Simulation summary

When YH2 (Fm-3m) is measured, a = 5.2 Å (fcc (beta phase, fluorite type), 300 K, quoted from earlier experiments). At the SCAN level, delta-YH2 in Fm-3m, No. 225 shows an a-axis lattice constant of 5.196 Å.